Calculated properties

According to rev-vdW-DF2, Sc4SeTe5 [Cm] has a calculated band gap of 0.38 eV.

At the PET-OMat-S (machine-learned potential) level, AgNiAsBr [R3m] shows a G_Hill of 12.90 GPa, an E_Hill of 35.91 GPa, an elastic constant C11 of 67.19 GPa, an elastic constant C12 of 36.57 GPa, an elastic constant C13 of 55.62 GPa and an elastic constant C33 of 104.5 GPa.

According to optB88-vdW, ZnGeN2 [R3m] (on the lattice of ZnSiN2) (remark: without LO-TO splitting) has a top zone-centre optical mode of 815 cm-1. In the lab, unstrained ZnGeN2 (Pna21) shows a highest zone-centre phonon of 785.9 cm⁻¹ (single crystal, polarized micro-Raman).

According to SevenNet-0 (machine-learned potential), PdZrP2 [No. 129] has a V/N of 16.4 Å3/atom.

According to PBEsol, Rh5B4 [No. 194] (+1% [11-20] uniaxial strain) has a density of states N(E) averaged over approximately EF ± 0.4 eV of 0.328 states/eV per atom, an E_strain of 0.611 meV per atom and a uniaxial stress (+ tensile, − compressive) of 1.982 GPa.

At the PET-OMat-S (machine-learned potential) level, PbCdSeTe [R3m] shows a V/N of 29.3 Å3/atom.

At the SevenNet-l3i5 (machine-learned potential) level, NaAg2PS4 [No. 121] shows an elastic constant C44 of 14.79 GPa.

At the PBE level, Cs2S [Fm-3m] shows a density ρ of 3.551 g/cc, an average nearest-neighbor distance of 3.563 Å, a cell length a of 8.228 Å and a mean Cs-site bond distance (CN = 4) of 3.563 Å. As measured, Cs2S (Pnma) has a density of 4.19 g/cm³ (direct density measurement).